Calculated properties

When monoclinic Zn3Hg5S8 (#6) is calculated with revPBE0, the computed VBM–CBM gap is 1.9 eV.

We ran DFT (PBEsol) on tetragonal Cs2CuAuCl2Br4 (#139) (uniaxial strain ε = -3% along [100]) and found that its mean atomic volume is 30 Å³ per atom.

We ran TPSS on rhombohedral PdAu (#166) and found that its computed VBM–CBM gap is 0.0 eV.

We ran HSE06 hybrid DFT on orthorhombic Ti3GaN (#63) and found that its mean atomic volume is 13 Å³ per atom.

When Zr4C2SO (R-3m) is calculated with r2SCAN meta-GGA, the density of states within about 0.2 eV of the Fermi energy is 0.247 states/eV per atom.

When cubic FeW3 (#225) is calculated with AM05, the mean atomic volume is 15 Å³ per atom.

We ran r2SCAN meta-GGA on rhombohedral SmScP2 (#166) and found that its density of states within about 0.2 eV of the Fermi energy is 0.745 states/eV per atom, its average band velocity magnitude at E_F is 1.661 10⁵ m/s, its spin polarization near the Fermi level is 81.85 % and its max. atomic spin moment m_s is 5.055 Bohr magnetons.

We ran DFT (PBEsol) on rhombohedral AlBSb2 (#160) and found that its mean atomic volume is 23 Å³ per atom.

We ran HSE06 hybrid DFT on tetragonal Ni5GaP (#123) ((100) biaxial strain, ε = +2%) and found that its mean atomic volume is 11 Å³ per atom.

We ran r2SCAN meta-GGA on tetragonal Mg2CdZnTe4 (#121) ((001) biaxial strain, ε = +1%) and found that its mean atomic volume is 33 Å³ per atom.

When monoclinic FeCoPd4Ni10 (#12) (uniaxial strain ε = -1% along [010]) is calculated with PET-OMat-S (machine-learned potential), the mean atomic volume is 12 Å³ per atom.

We ran HSE06 hybrid DFT on tetragonal La2LuAlO6 (#87) and found that its computed VBM–CBM gap is 4.7 eV.

When NiCo4Ge2 (R-3m) (+0.75% biaxial strain in the (0001) plane) is calculated with SevenNet-l3i5 (machine-learned potential), the mean atomic volume is 13 Å³ per atom.

We ran WC on rhombohedral YCo3 (#166) and found that its density of states within about 0.4 eV of the Fermi energy is 1.324 states/eV per atom, its spin polarization near the Fermi level is -55.75 % and its max. atomic spin moment m_s is 1.487 Bohr magnetons. Experiment gives it an ordered moment of 0.4 μB (single crystal, for Co, polarised neutron diffraction).

When tetragonal TeO2Br2 (#123) is calculated with rMGGAC, the optical reflectance for 589 nm light is 10.32 %, the n(589 nm) is 1.835, the extinction coefficient at 589 nm is 0.383, the n(193 nm) is 1.876 and the extinction coefficient at 193 nm is 0.538.

When tetragonal HfCr4Al3 (#123) is calculated with r2SCAN meta-GGA (remark: without LO-TO splitting), the highest Γ-point phonon frequency is 317 1/cm.